Simulation summary

| Compound | Symmetry | System | experiment | Method | Remark | Result |
|---|---|---|---|---|---|---|
| scandium magnesium oxide (Sc2MgO) | R-3m | - | - | r2SCAN+rVV10 | - | B0 83 GPa |
| Cu2BeGeSe4 | I-42m | - | - | r2SCAN+rVV10 | - | modulus of rigidity 35 GPa; modulus of elasticity in tension 90 GPa |
| Ga3SiCN3 | P3m1 | - | - | r²SCAN | - | B0 205 GPa |
| Re3Fe13 intermetallic | Amm2 | (131)-oriented surface | - | r²SCAN | - | specific surface energy 2.90 J/m² |
| ZnGa2SiAs4 | I-42m | - | - | r2SCAN+rVV10 | - | heat of formation -0.35 eV atom⁻¹ |
| L12 YAl3 | Pm-3m | - | - | r²SCAN | - | B0 82 GPa |
| lead titanium tin oxide (Pb8Ti7SnO24) | Pm-3m | - | - | HSE | - | bandgap calculated with spin–orbit coupling (SOC) 2.79 eV; D_calc 8.46 g cm⁻³; energy relative to competing phases 56 meV/atom |
| sodium calcium platinum germanide (NaCaPt2Ge) | C2 | (11-1)-oriented surface | - | r²SCAN | - | specific surface energy 0.90 J/m² |
| manganese germanide (Mn13Ge2) | P-1 | - | - | r²SCAN | - | modulus of rigidity 43 GPa; modulus of elasticity in tension 110 GPa |
| tungsten cobalt boride (W2Co21B6) | Fm-3m | - | - | r²SCAN | - | modulus of rigidity 118 GPa; modulus of elasticity in tension 305 GPa |
| Co7Si16As (110) surface | Fm-3m | no spin | - | r²SCAN | - | specific surface energy 1.58 J/m² |
| PbSb2O6-type calcium metaantimonate | P-31m | - | - | r²SCAN | - | hole polaron level above the VBM 1.97 eV; hole self-trapping energy 0.757 eV |
| La8ZrTi7Sb8O48 | P312 | (10-10) surface | - | r²SCAN | may be polar | specific surface energy 1.57 J/m² |
| magnesium vanadium oxide (MgV2O5) | Cmcm | - | - | r²SCAN | - | max. atomic moment 0.69 μ_B; spontaneous magnetization 0.00 T; energy by which FM order is favored over the best competing order -5 meV per magnetic atom |
| PSe | P21/c | - | - | r2SCAN+rVV10 | - | net spin moment 0.00 μB/atom |
| Ta2NiRh5 intermetallic | Pbam | - | - | r²SCAN | - | line resistivity at 8 nm linewidth and 300 K (square cross-section, r2SCAN) 32.3 micro-ohm cm |
| Ac3P2S | Immm | (103) surface | - | GGA-PBEsol | - | specific surface energy 0.66 J/m² |
| ThCr2Si2-type LaCo2Si2 | I4/mmm | - | volume = 16.27 Å³/atom (diffraction) | r²SCAN | - | volume 16.2 A^3/atom |
| BaCa2Br6 | P-31m | - | - | r2SCAN+rVV10 | - | heat of formation -2.35 eV atom⁻¹ |
| SrAg8In4 intermetallic | I4/mmm | (101)-oriented surface | - | r²SCAN | - | Ead (intact H2, r2SCAN) -0.10 eV |
| copper rhodium telluride (CuRh2Te4) | Fd-3m | (111)-oriented surface | - | r²SCAN | - | specific surface energy 0.68 J/m² |
| barium lanthanum titanium oxide (BaLa4Ti4O15) | P3c1 | - | - | r²SCAN | - | B0 152 GPa |
| Ti2SnO5 | P21/m | - | - | G0W0 with spin-orbit coupling | - | theoretical E_gap 3.28 eV |
| silver zinc indium telluride (AgZnInTe3) | I-42d | - | - | r2SCAN+rVV10 | - | B0 47 GPa |